Calculations on BaCaZn2Ga2 in P-3m1 with PET-OMat-S (machine-learned potential) yield a V/N of 25 A^3/atom.
Calculations on W5Ag in Cmmm (-2% biaxial strain in the (001) plane) with r2SCAN+D3(BJ)+SOC yield a V/N of 16 A^3/atom.
With r2SCAN+D3(BJ)-ATM, we obtain for BaSbO₂Cl in Cmcm a V/N of 21 A^3/atom. When it is measured, the volume is 20.63 Å³/atom (diffraction).
With PET-OMAD-S (machine-learned potential), we obtain for BaMgTe₂ in P4/mmm a V/N of 35 A^3/atom.
With HSE03, we obtain for Zr₆Ag₃Al₂In in Cmmm a V/N of 20 A^3/atom.
Calculations on Ta₃Ir₂NiZnAl₂ in Amm2 with LDA yield a V/N of 15 A^3/atom.
Calculations on A15 trichromium silicide (-3% (111) biaxial strain) with PBEsol yield a V/N of 11 A^3/atom. As measured, unstrained Cr3Si (Pm-3n) has a volume of 11.81 Å³/atom (diffraction).
Calculations on ZrPb in Cmcm with PET-OMat-S (machine-learned potential) yield a V/N of 25 A^3/atom.
With SevenNet-l3i5 (machine-learned potential), we obtain for Na₄AuBr₂Cl in P2/m a V/N of 27 A^3/atom.
Calculations on ZnTe in F-43m with LDA yield a V/N of 27 A^3/atom. Experimentally, it has a volume of 28.22 Å³/atom (diffraction).
Calculations on CuAu-ordered Ga₀.₅Al₀.₅N with HSE06 yield a V/N of 11 A^3/atom.
With PBEsol, we obtain for HfNi2Si2 in I4/mmm a V/N of 13 A^3/atom.
With PET-OMAD-S+D3(BJ) (machine-learned potential), we obtain for InSb3STeSe4 in Cm a V/N of 25 A^3/atom.
With HSEsol, we obtain for C54 TiSi2 in Fddd (-1.2% uniaxial strain along [100]) a V/N of 13 A^3/atom. Experiment gives unstrained TiSi2 (Fddd) a volume of 14.14 Å³/atom (diffraction).
Calculations on AgCuHgSnTe₄ in I-4 (external pressure of 8 GPa) with r2SCAN+rVV10+SOC yield a V/N of 28 A^3/atom.
With HSE06, we obtain for ordered Rb₀.₅Li₀.₅I in Cmcm a V/N of 41 A^3/atom.